Calculated properties

K2TaCl6 (Fm-3m), +3% uniaxial strain along [110]; DFT-r2SCAN; volume 27 Å³ per atom; vs lab value: unstrained K2TaCl6 (Fm-3m): volume 27.72 Å³/atom (293 K, diffraction)
CuInGeS4 (No. 82), biaxial ε∥ = -1.2%, (001) plane; CHGNet 0.3.0 (machine-learned potential); volume 23 Å³ per atom